When rocksalt lithium hydride ((111) biaxial strain, ε = -3.6%) is calculated with PBE+D2, the computed direct band gap is 2.774 eV. When HfSi3C3Sn [P3m1, #156] is calculated with SevenNet-l3i5 (machine-learned potential) (remark: doubtful: it includes the strain energy of another functional's geometry), the ΔHf is 0.06 eV atom⁻¹. We ran GGA-PBE on titanium monosilicide (TiSi) [Cmmm, #65] (+0.5% uniaxial strain parallel to [001]) and found that its a-axis length is 3.636 Å, its unit cell dimension b is 4.208 Å, its c is 3.820 Å, its mass density is 4.316 g/cm³, its nearest-neighbor distance averaged over all atoms is 2.637 Å and its shortest Si nearest-neighbour distance is 2.637 Å. Experiment gives unstrained TiSi (orthorhombic, Pnma) a density of 4.32 g/cm³ (theoretical density). We ran GGA-PBEsol on gallium(III) antimonide-I (remark: without LO-TO splitting) and found that its maximum zone-center phonon frequency (no LO-TO splitting) is 218 cm-1. When it is measured, the highest zone-centre phonon is 226 cm⁻¹ (by Raman scattering, on a bulk sample).